| compound | symmetry | system | method | remark | result | lab value |
|---|---|---|---|---|---|---|
| cubic B2 Cu5 Pd5 | F-43m, cubic | neutral missing Cu atom (V<sub>Cu</sub>) (14-fold site), 24-atom cell | r²SCAN | - | near-Fermi-level density of states (DOS, window half-width ≈ 0.4 eV) 0.331 states/eV per atom | - |
| NiWO4 | P2/c | H substituting for O (next to 1 Ni and 2 W), 12.5% H | HSE06 | not the ground state | computed largest E<sub>g</sub> near the Fermi energy 2.333 eV; computed HOMO-LUMO gap 0.770 eV; net spin magnetisation per cell 3 μ_B; maximum local spin moment 1.692 μ_B | NiWO4 (P2/c): optical gap 3.0 eV (from a Tauc plot that assumes an indirect gap, at room temperature, by optical absorption, on a platelet of compacted powder) |
| tetragonal Cu1 O1 | P4<sub>2</sub>/mmc, tetragonal | S substituting for O (S<sub>O</sub>), 1 in 16 | SevenNet-l3i5 (machine-learned potential) | - | substitutional energy 1.44 eV | - |
| monoclinic Cl3 Ge1 K1 | P2<sub>1</sub>/m, monoclinic | Ga substituting for Ge (Ga<sub>Ge</sub>), 1 in 6 | LDA | doubtful: it includes the strain energy of another functional's geometry | substitutional energy 0.30 eV | - |
| monoclinic Se3 V2 | P2<sub>1</sub>/m, monoclinic | (010) surface, 6.5 Å film | PBEsol | - | surface energy γ 0.91 J/m^2 | - |
| rhombohedral K8 Na3 Tl13 | R-3m, rhombohedral | Cs substituting for K (Cs<sub>K</sub>) (12-fold site), 1 in 8 | r²SCAN | - | near-Fermi-level density of states (DOS, window half-width ≈ 0.4 eV) 0.433 states/eV per atom | - |
| cubic Au7 Pd1 | Fm-3m, cubic | Ni substituting for Pd (Ni<sub>Pd</sub>), 1 in 4 | PBEsol | - | near-Fermi-level density of states (DOS, window half-width ≈ 0.4 eV) 0.345 states/eV per atom | - |
| ScGaN2 | P3m1 | Si substituting for Ga, 1 in 9 | PBEsol | doubtful | net spin magnetisation per cell 0.295 μ_B; maximum local spin moment 0.018 μ_B | - |